Calculated properties

crystal, space group, system, theory, remark, result, measured
In2GeSiO7, No. 8, +1% biaxial strain in the (010) plane, r²SCAN, doubtful, directional harmonic mean hole mass ⟨1/m_h*⟩⁻¹ 2.184 m_0, -
AgSeVO5, Pbcm, -0.75% biaxial strain in the (100) plane, PBEsol, -, lattice parameter along the a axis 4.008 Å; length of lattice vector b 20.21 Å; lattice parameter c 5.216 Å; theoretical density 4.996 g/cm³; mean NN distance 1.776 Å; minimum first-shell coordination distance d_min of V 1.618 Å, -
TaHfCN, P3m1, -, PBEsol, without LO-TO splitting, ω_max(Γ) 660 1/cm, -
CdAu3, No. 225, -, r²SCAN, -, average DOS within approximately ±0.2 eV of the Fermi level 0.265 states/eV per atom; ⟨v_F⟩ 14.59 10⁵ m/s, -
Pt5Se4, No. 14, "-4.5% biaxial strain in the (001) plane, other dimensions held", r²SCAN, -, mean NN distance 2.383 Å; minimum first-shell coordination distance d_min of Pt 2.375 Å; longest Pt bond length in the first coordination shell 2.640 Å, -
PtNbTe4, No. 10, -, r2SCAN+rVV10, -, calculated band gap E_g 0.00 eV, -
4H-SiC, P63mc, +1.6% uniaxial strain along [1-100], Vashishta (force field), without LO-TO splitting, ω_max(Γ) 1040 1/cm, "unstrained SiC (3C (zinc blende), F-43m): highest zone-centre phonon 797.5 cm⁻¹ (292 K, FTIR reflectance)"
NaTaOH3, P-1, -, PET-OMat-S (machine-learned potential), -, cell volume per atom 11.7 Å³ per atom, -
Sn6Ni2Co, No. 139, -2.4% biaxial strain in the (001) plane, PBEsol, -, strain perpendicular to the (001) plane 2.098 %, -
BiSbSTe2, No. 160, -, PBEsol+D3(BJ), doubtful: the gap is so narrow that the bands may be inverted, directional harmonic mean hole mass ⟨1/m_h*⟩⁻¹ 0.071 m_0, -
ZrSnS4, -, "sheet, on the lattice of ZrSnSe4", r²SCAN, -, E_vac − E_CBM 6.37 eV, -
ordered Ca0.5Sr0.5ZrO3, No. 123, at 15 GPa, PBEsol, -, calculated lowest direct band-gap energy E_dir 3.550 eV, -
ordered AgIn0.5Ga0.5Te2, No. 39, -, SevenNet-l3i5 (machine-learned potential), -, cell volume per atom 33.6 Å³ per atom, -
cubic PbCsBr3, -, +1.5% biaxial strain in the (001) plane, LDA, doubtful, total energy per atom referenced to zero strain 3.274 meV atom⁻¹, -
ordered In0.5Al0.5As0.5Sb0.5, No. 6, -, r²SCAN, -, cell volume per atom 28.8 Å³ per atom, -
SnAlCu6, No. 25, -, PBEsol, -, cell volume per atom 12.9 Å³ per atom, -
ordered Hg0.5Zn0.5S0.5Te0.5, No. 160, -, PET-OMat-S (machine-learned potential), -, incompressibility 45 GPa, -
huntite-type Sc3YB4O12, -, -, PBEsol, -, cell volume per atom 10.7 Å³ per atom, -
BiGaAl2Sb4, P-4m2, -, PBE, doubtful: the gap is so narrow that the bands may be crossed or inverted, calculated lowest direct band-gap energy E_dir 0.413 eV, -
In3Al3P5As, Pmm2, -, MACE-MPA-0 (machine-learned potential), -, formation energy from the elements -0.41 eV per atom, -
CrCuTe2, No. 115, -1% uniaxial strain along [100], PBEsol, -, average DOS within approximately ±0.2 eV of the Fermi level 0.489 states/eV per atom; spin polarisation of the electronic states near the Fermi level 99.19 %; maximum local spin moment 3.148 Bohr magnetons; total energy per atom referenced to zero strain 0.295 meV atom⁻¹; axial stress under uniaxial loading (tensile positive) -0.322 GPa, -
SnSi5C6, No. 5, at 20 GPa, GFN1-xTB (tight binding), -, calculated band gap E_g 1.90 eV, -
Cu2Ni3Co3, No. 25, +2% biaxial strain in the (100) plane, PET-OMat-S (machine-learned potential), -, cell volume per atom 11.4 Å³ per atom, -
Cu3Au-type Ir3Nb, -, at 7.5 GPa, PBEsol, -, incompressibility 382 GPa, -
BaAl4, I4/mmm, -, PBE, -, lowest q = 0 optical phonon frequency ν_opt (minus sign if imaginary) 75.18 1/cm, -
Ta4NbMo3C4, Pm, -, r2SCAN+rVV10, doubtful: it includes the strain energy of another functional's geometry, formation energy from the elements -0.49 eV per atom, -
ordered Si0.5Ge0.5, No. 164, -4.5% uniaxial strain along [0001], PBEsol, without LO-TO splitting, ω_max(Γ) 506 1/cm, "Si0.5Ge0.5 (diamond-type random alloy, Fd-3m): highest zone-centre phonon 490 cm⁻¹ (film, 300 K, Raman scattering)"
vacancy-ordered double perovskite SnCs2Cl6, -, -, r²SCAN, -, VRH shear modulus G 6.49 GPa; modulus of elasticity (Hill average) 16.44 GPa; single-crystal elastic constant C11 18.20 GPa; single-crystal elastic constant C12 8.50 GPa; single-crystal elastic constant C44 7.89 GPa, -
GaSBr, No. 59, -, HSE03, -, calculated lowest direct band-gap energy E_dir 2.120 eV, -
MoMgSr2O6, No. 87, -, PBEsol, -, lattice parameter along the a axis 5.539 Å; lattice parameter c 7.949 Å; theoretical density 5.332 g/cm³; mean NN distance 2.062 Å, "a = 5.571, c = 7.923 Å (298 K, neutron powder diffraction)"
FeCuLi4O4, No. 10, -, r2SCAN+rVV10, doubtful: it includes the strain energy of another functional's geometry, formation energy from the elements -1.63 eV per atom, -
NiPdCoMn, No. 25, +2.25% biaxial strain in the (100) plane, r²SCAN, -, average DOS within approximately ±0.2 eV of the Fermi level 0.565 states/eV per atom; ⟨v_F⟩ 4.139 10⁵ m/s; spin polarisation of the electronic states near the Fermi level -51.69 %; maximum local spin moment 3.673 Bohr magnetons, -